HSE06 gives monoclinic Ag3BiTe4 (space group C2/m) a volume per atom of 28.0 A^3/atom.
HSE06 predicts that cubic NbV3C4 (space group Pm-3m) has a volume per atom of 9.4 A^3/atom.
r2SCAN gives trigonal NbHf5C6 (space group P-3m1) a near-Fermi-level density of states (DOS, window half-width ≈ 0.4 eV) of 0.189 states/eV per atom.
In experiments on unstrained Mg2SiO4 (Fd-3m), the highest zone-centre phonon is 834 cm⁻¹ (Raman). r2SCAN+D4 gives spinel Mg2SiO4 (+1% (110) biaxial strain) (remark: without LO-TO splitting) a highest-frequency Γ mode without LO–TO splitting of 827 1/cm.
PET-MAD-S 1.6 (machine-learned potential) gives monoclinic Ca2ZnCdSi2 (space group C2/m) a volume per atom of 22.4 A^3/atom.
HSE06 gives monoclinic In3AsS3 (space group Cm) a minimum optical phonon frequency ω_min at the Γ point (imaginary modes negative) of 38.21 1/cm.
r2SCAN predicts that tetragonal CSi5 (space group I-4m2) has a volume per atom of 16.5 A^3/atom.
SCAN predicts that ScAlSb2S6 (space group R3m) has an electron effective mass of 0.59 m_0.
PET-MAD-S 1.6 (machine-learned potential) predicts that rhombohedral CaGeF6 (space group R-3) has a volume per atom of 14.2 A^3/atom.
r2SCAN predicts that tetragonal MgScAuPt (space group P4mm) (constrained to the MgScIrPt lattice) has a ρ(300 K) of 12.2 μΩ·cm.
PET-OMAD-S (machine-learned potential) predicts that half-Heusler NbIrGe (space group F-43m) has a ΔHf of -0.59 eV atom⁻¹.
r2SCAN+D3(BJ) predicts that monoclinic Ti3VC2Si2 (space group Pm) (remark: doubtful: the average over energy may be far from the value at the Fermi level itself, and can even change the other way) has a near-Fermi-level density of states (DOS, window half-width ≈ 0.2 eV) of 0.525 states/eV per atom.
HSE06 predicts that tetragonal Rb2ZnGeSe4 (space group I-42m) has a theoretical bandgap of 2.72 eV.
r2SCAN gives Lu2Hf2O5Se2 (space group I4/mmm) (on the lattice of La2Hf2O5Se2) a minimum optical phonon frequency ω_min at the Γ point (imaginary modes negative) of 37.12 1/cm, a relative permittivity εr (electronic contribution, averaged over directions) of 5.199, a polarization-averaged long-wavelength refractive index of 2.280 and a birefringence (ne − no) of -0.080.
PET-MAD-S 1.6 (machine-learned potential) gives cubic HfIr3 (space group Pm-3m) a maximum phonon frequency at Γ (simulation cell) of 189.6 1/cm.
WC gives rhombohedral CsScSTe (space group R3m) a ΔHf of -1.48 eV atom⁻¹.
optB86b-vdW predicts that rhombohedral Mg3Cu3Ge (space group R-3m) has a near-Fermi-level density of states (DOS, window half-width ≈ 0.2 eV) of 0.338 states/eV per atom.
HSE06 gives rhombohedral Ti2IrAl3 (space group R-3m) a volume per atom of 15.3 A^3/atom.
HSE12 predicts that trigonal MgHgS2 (space group P3m1) has a theoretical bandgap of 1.82 eV.
EAM (force field) predicts that TiPt2Al (space group Fm-3m) (remark: without LO-TO splitting) has a highest-frequency Γ mode without LO–TO splitting of 225 1/cm.
HSE06 predicts that BaCu2B2 (space group I4/mmm) has a near-Fermi-level density of states (DOS, window half-width ≈ 0.2 eV) of 0.265 states/eV per atom.
HSE12s predicts that rhombohedral Sc3As2 (space group R-3m) has a near-Fermi-level density of states (DOS, window half-width ≈ 0.2 eV) of 0.627 states/eV per atom.
PBEsol gives MgZn3S2Te2 (space group R3m) a volume per atom of 24.4 A^3/atom.
r2SCAN+D3(BJ) predicts that orthorhombic NbAu5 (space group Cmmm) (-2.4% strain along [001], no Poisson relaxation) has a near-Fermi-level density of states (DOS, window half-width ≈ 0.2 eV) of 0.756 states/eV per atom, an E_strained − E_unstrained of 6.933 meV/atom and a uniaxial stress (+ tensile, − compressive) of -5.510 GPa.